Calculated properties

## CaTi2O4-type magnesium aluminate, Ti<sub>Mg</sub>, 1 in 6
PBE0 results
calculated widest gap in the density of states around E<sub>F</sub>: 4.270 eV
calculated E<sub>LUMO</sub> − E<sub>HOMO</sub>: 3.069 eV
net magnetic moment of the simulation cell (spin only): 2 μ_B
largest single-site spin moment (m<sub>max</sub>): 1.466 μ_B

## orthorhombic As1 Ca2 Mg1 Sb1 (space group Cmc2<sub>1</sub>, orthorhombic), Na<sub>Ca</sub> (9-fold site), 1 in 12
PBEsol results
calculated widest gap in the density of states around E<sub>F</sub>: 1.046 eV
calculated E<sub>LUMO</sub> − E<sub>HOMO</sub>: 0.000 eV

## tetragonal ordered Mg<sub>0.5</sub>Zn<sub>0.5</sub>SiP<sub>2</sub> (space group I-4, tetragonal), As<sub>P</sub>, 1 in 16
DD-PBE0 results
calculated widest gap in the density of states around E<sub>F</sub>: 1.923 eV
calculated E<sub>LUMO</sub> − E<sub>HOMO</sub>: 1.923 eV

## Ba3Sb2O (space group Pbam)
HISS results
calculated widest gap in the density of states around E<sub>F</sub>: 1.197 eV
calculated E<sub>LUMO</sub> − E<sub>HOMO</sub>: 1.197 eV

## ordered MoSe<sub>1.6</sub>Te<sub>0.4</sub>, nanosheet
HSE06 results
calculated widest gap in the density of states around E<sub>F</sub>: 1.954 eV
calculated E<sub>LUMO</sub> − E<sub>HOMO</sub>: 1.954 eV

## rhombohedral ordered Cs<sub>2</sub>S<sub>0.5</sub>Se<sub>0.5</sub> (space group R-3m, rhombohedral)
HSE06 results
calculated widest gap in the density of states around E<sub>F</sub>: 2.705 eV
calculated E<sub>LUMO</sub> − E<sub>HOMO</sub>: 2.705 eV

## triclinic Bi1 O4 Te1 (space group P1, triclinic)
DD-RSH-CAM results
calculated widest gap in the density of states around E<sub>F</sub>: 4.468 eV
calculated E<sub>LUMO</sub> − E<sub>HOMO</sub>: 4.468 eV

## vacancy-ordered double perovskite cesium tellurium bromide
HSE06 results
calculated widest gap in the density of states around E<sub>F</sub>: 2.796 eV
calculated E<sub>LUMO</sub> − E<sub>HOMO</sub>: 2.796 eV
expt.: optical gap = 2.2 eV (optical)